yavapaiite (KFe(SO4)2): calculated and measured properties

### Highest zone-center phonon (calculated without LO-TO splitting)
| source | value | notes |
|---|---|---|
| r2SCAN+U | 1280 cm⁻¹ | calculated |
| lab | 1249 cm⁻¹ | powder, FTIR absorption in a KBr pellet |

### Volume
| source | value | notes |
|---|---|---|
| r2SCAN+U | 13.81 Å³/atom | calculated |
| r2SCAN | 13.8 Å³/atom | calculated |
| PBE+U | 14.58 Å³/atom | calculated |
| lab | 13.74 Å³/atom | diffraction |
| lab | 13.72 Å³/atom | diffraction |

### Formation energy
| source | value | notes |
|---|---|---|
| r2SCAN | -1.697 eV/atom | calculated |
| r2SCAN+U | -1.792 eV/atom | calculated |
| PBE+U | -2.001 eV/atom | calculated |
| lab | -2042 kJ/mol, or -1.764 eV/atom | formation enthalpy, powder, 298 K, high-temperature oxide melt drop solution calorimetry |

### Density
| source | value | notes |
|---|---|---|
| r2SCAN+U | 2.88 g/cm³ | calculated |
| r2SCAN | 2.88 g/cm³ | calculated |
| lab | 2.891 g/cm³ | yavapaiite, calculated from the cell, X-ray cell |